{"compound": "MgHgS2", "space_group": "R-3m", "system": "at 6 GPa", "method": "GW (G0W0 from r2SCAN)", "calculated band gap [eV]": 2.5}
{"compound": "CoY2Ge", "space_group": "Amm2", "method": "PBEsol", "calculated band gap [eV]": 0.0}
{"compound": "Ca4OS3", "space_group": "Pmn2_1", "system": "shear strain of +1.2% between the [100] and [010] directions", "method": "PBE0", "calculated band gap [eV]": 4.6}
{"compound": "Ag2CuSbTe4", "space_group": "I-42m", "method": "r2SCAN", "calculated band gap [eV]": 0.0}
{"compound": "Al2Au2Se3S", "space_group": "Pm", "method": "HSE06+D3", "calculated band gap [eV]": 2.4}
{"compound": "wurtzite AlP", "system": "biaxially strained by +2% in the (0001) plane, cell otherwise fixed", "method": "PBEsol", "calculated band gap [eV]": 1.8, "experiment": "unstrained AlP (phase not stated): band gap 2.45 eV (approximate)"}
{"compound": "InGa4AlAs6", "space_group": "P3m1", "method": "HSE06", "calculated band gap [eV]": 1.1}
{"compound": "NiRu", "space_group": "P3m1", "method": "LDA", "calculated band gap [eV]": 0.0}
{"compound": "Al3Rh2Ti", "space_group": "P4/mmm", "method": "HSE06", "calculated band gap [eV]": 0.0}
{"compound": "Ga3La2C", "space_group": "Imm2", "method": "HSE06", "calculated band gap [eV]": 0.0}
{"compound": "SnAlAgSc", "space_group": "Pmmm", "system": "same cell size and shape as ScAgGaSn", "method": "WC", "calculated band gap [eV]": 0.0}
{"compound": "chalcostibite CuSbS2", "system": "[100] axis strained by +3%, remaining dimensions unchanged", "method": "DD-r2SCANH", "calculated band gap [eV]": 1.4, "experiment": "CuSbS2 (Pnma): optical gap 1.5 eV (surface oxidised to antimony oxide, optical measurements)"}
{"compound": "TaNa2RbSe4", "space_group": "I-42m", "method": "LC-ωPBE+SOC", "calculated band gap [eV]": 7.6}
{"compound": "Hf4CN3", "space_group": "I4/mmm", "method": "PBEsol", "calculated band gap [eV]": 0.0}
{"compound": "GaIr2Hf", "space_group": "I4/mmm", "system": "under biaxial strain of -1.6% in the (001) plane", "method": "r2SCAN+D3(BJ)", "calculated band gap [eV]": 0.0}
{"compound": "Cr2V", "space_group": "Fd-3m", "method": "HSE03", "calculated band gap [eV]": 0.0}
{"compound": "Ga3AlPN3", "space_group": "Pm", "system": "-0.8% uniaxial strain along [100]", "method": "r2SCAN+D3(BJ)", "calculated band gap [eV]": 0.3}
{"compound": "Ti2TaNbCu8", "space_group": "C2/m", "system": "-1% biaxial strain in the (010) plane", "method": "r2SCAN", "calculated band gap [eV]": 0.0}
{"compound": "SnGe3C2", "space_group": "P3m1", "system": "at 2.5 gigapascals", "method": "M06-SX", "calculated band gap [eV]": 0.0}
{"compound": "Cd5S3Te2", "space_group": "I-4m2", "method": "revPBE0", "calculated band gap [eV]": 2.1, "experiment": "CdS0.6Te0.4 (alloy): optical gap 1.54 eV (film, direct allowed transition, Tauc plot)"}
{"compound": "CrCuSrAs2", "space_group": "F222", "method": "HSE06", "calculated band gap [eV]": 0.0}
{"compound": "V2Zn3O8", "space_group": "P-1", "method": "GW (G0W0 from HSE06)", "calculated band gap [eV]": 5.2, "experiment": "V2Zn3O8 (Cmce): band gap 2.96 eV (powder, UV-vis absorption edge with integrating sphere)"}
{"compound": "AlGaAu2O4", "space_group": "P-6m2", "method": "HSE06", "calculated band gap [eV]": 1.2}
{"compound": "AlCu", "space_group": "P6/mmm", "system": "+2.4% uniaxial strain along [1-100], other dimensions held", "method": "WC", "calculated band gap [eV]": 0.0, "experiment": "unstrained AlCu (C2/m): band gap 0 eV (metallic, no gap)"}
{"compound": "ZnCo4Mn3", "space_group": "R-3m", "method": "HSE06", "calculated band gap [eV]": 0.0}
{"compound": "CoKTe2", "space_group": "R3m", "system": "same cell size and shape as KCoSe2", "method": "r2SCAN+rVV10", "calculated band gap [eV]": 0.0}
{"compound": "Pr2CuNi3B4", "space_group": "C222", "method": "HSE06", "calculated band gap [eV]": 0.0}
{"compound": "B5P2AsBi2", "space_group": "C2", "system": "at 20 gigapascals", "method": "evGW0@r2SCAN", "calculated band gap [eV]": 1.5}
{"compound": "ScYGe2O7", "space_group": "C2", "method": "SCAN", "calculated band gap [eV]": 4.7}
{"compound": "vacancy-ordered double perovskite HfCs2Cl6", "method": "HSE06", "calculated band gap [eV]": 5.6, "experiment": "optical gap 5.6 eV (powder, photoluminescence excitation maximum of the intrinsic 375 nm emission)"}
{"compound": "Al2Cu2SeS3", "space_group": "C2", "method": "B3PW91", "calculated band gap [eV]": 3.2}
{"compound": "Li4RbCsAsP", "space_group": "Pmm2", "method": "DD-RSH-CAM", "calculated band gap [eV]": 1.8}